Calculated properties

DFT (PBEsol) gives PbTeO3 (P21/m) (remark: doubtful) a nearest-neighbor distance averaged over all atoms of 2.010 Å.
DFT-LDA gives NbVAs2Cl2 (P2/m) a computed energy band gap of 0.00 eV.
DFT (PBEsol) gives Sn2Ag3Ni3 (Pmm2) (+0.5% biaxial strain parallel to (010)) a computed energy band gap of 0.00 eV.
PBE+D3(BJ) predicts that W2MoS3Se3 (Cm) (+1.6% biaxial strain in the (001) plane, other dimensions held) has an E_strained − E_unstrained of 3.961 meV atom⁻¹ and a ⟨σ∥⟩ (tension positive) of 2.249 GPa.
rev-vdW-DF2 predicts that VNb2HfC4 (R3m) has a N(E) within ~0.2 eV of EF of 0.414 states/eV per atom.
MACE-MPA-0 (machine-learned potential) predicts that MoNb2Si6 (C222) (-1.5% biaxial strain parallel to (001)) has an E_strained − E_unstrained of 7.934 meV atom⁻¹ and a ⟨σ∥⟩ (tension positive) of -6.182 GPa.
PBE+U predicts that Rh4RuGd3 (Cmcm) has a formation enthalpy of -0.41 eV per atom.
DFT (PBEsol) predicts that wurtzite ZnS (P63mc) (wurtzite starting geometry) has a formation enthalpy of -0.81 eV per atom. In the lab, ZnS (F-43m) shows a formation enthalpy of -205.98 kJ/mol, or -1.0674 eV/atom (298 K, more stable of two crystalline forms).
DFT-LDA predicts that Ni2SSe (P4mm) (remark: doubtful: it relaxed to a cell whose proportions differ from the given one's by over 8%) has a frequency of the lowest Γ-point optical mode (negative values denote imaginary frequencies) of 157.1 cm-1.
DFT-LDA predicts that ordered MoS0.75Se1.25 (P3m1) has a volume per atom of 18.5 Å^3/atom.
PBEsol+D3(BJ) predicts that CdZnAsI (R3m) has a volume per atom of 28.7 Å^3/atom.
RPBE predicts that CdSe (Fm-3m) (remark: doubtful) has a N(E) within ~0.2 eV of EF of 0.161 states/eV per atom.
r2SCAN meta-GGA gives a 2D sheet of As2Te3 (+1.5% uniaxial strain along the shortest lattice vector) an ionization potential (IP) of 4.94 eV.
r2SCAN meta-GGA gives Ti6CN5 (P2/m) (+1.5% axial strain in the [010] direction) a volume per atom of 9.7 Å^3/atom.
r2SCAN meta-GGA predicts that ordered Mg0.5Zn0.5O (P3m1) has a volume per atom of 11.8 Å^3/atom.
PBEsol+U gives MoCoBa2O6 (Fm-3m) a N(E) within ~0.2 eV of EF of 0.457 states/eV per atom, a spin polarisation in the vicinity of the Fermi level of -100 % and a largest atomic spin magnetic moment of 2.721 μ_B. Measurements on it find an ordered moment of 2 μB (for Co, 4 K, neutron diffraction).
SevenNet-l3i5 (machine-learned potential) gives LaFe3Si2 (P6/mmm) a K0 of 136 GPa.
DFT-LDA predicts that NiCdPb8 (C222) has a computed energy band gap of 0.00 eV.
r2SCAN meta-GGA gives a sheet of MoSeTe (remark: doubtful) an electron affinity of 4.40 eV.
HSE06+D3(BJ) predicts that CdSn5O6 (Cm) has a computed energy band gap of 1.00 eV.
LAK gives Hf2SnBaO6 (P4/mmm) a formation enthalpy of -3.23 eV per atom.
PBE+D3(BJ) gives VMo2NbS8 (P-6m2) a mass density of 4.712 g/cm^3, a nearest-neighbor distance averaged over all atoms of 2.401 Å, a lattice constant a of 3.186 Å, a lattice parameter c of 23.75 Å and a mean V-site bond distance (CN = 6) of 2.354 Å.
DFT (PBEsol) gives Pb3CGe2 (Cm) a formation enthalpy of 0.78 eV per atom.
PET-OMat-S (machine-learned potential) gives ScRuAl2O6 (R3) a frequency of the lowest Γ-point optical mode (negative values denote imaginary frequencies) of 209.0 cm-1.
DFT (PBEsol) gives Na3ScAs2 (Cmmm) (at 4 GPa) a longest center-to-vertex distance in the Na coordination polyhedron of 2.806 Å and a relative volume change of -11.14 %.
PBE0@PBE predicts that Al2TaNbO8 (P2) has a computed direct band gap of 6.269 eV.
HSE06 hybrid DFT gives SnO (Pmn21) (pressurized to 1 GPa) a computed direct band gap of 2.672 eV. Experiment gives SnO (P4/nmm) at ambient pressure a smallest direct gap of 2.27 eV.
PET-OMat-S (machine-learned potential) gives Ni5Co6Cu (P3m1) a stiffness matrix element C44 of 68.98 GPa.
revTPSS gives Ga2InB2P5 (I-4m2) (-1% biaxial strain parallel to (001)) a computed direct band gap of 0.462 eV.
DFT (PBEsol) gives Al2YLaO6 (I-42m) (+0.8% biaxial strain parallel to (001)) a lattice constant a of 5.299 Å, a lattice parameter c of 7.496 Å, a mass density of 5.960 g/cm^3, a nearest-neighbor distance averaged over all atoms of 1.995 Å, a shortest O–X distance (X in the first shell) of 1.874 Å and a longest center-to-vertex distance in the O coordination polyhedron of 1.913 Å.
DFT (PBE) predicts that BiCrO3 (R32) (-3% uniaxial strain along [0001]) has a net magnetic moment μ of 0.60 μB per atom. Experiment gives unstrained BiCrO3 (C2/c) a saturation moment per atom of 0.01 μB (in a saturating field, approximate weak net moment of antiferromagnet, below 120 K).
DFT (PBEsol) gives a 2D sheet of NbO2 (-1.6% uniaxial strain along the shortest lattice vector) (remark: doubtful: the cells may differ in a second way, such as a distortion that only some of them made, so their differences needn't come from the stated change) a N(E) within ~0.2 eV of EF of 0.518 states/eV per atom, an E_strained − E_unstrained of -2.823 meV atom⁻¹ and a uniaxial stress (tension positive) of -1.226 N/m.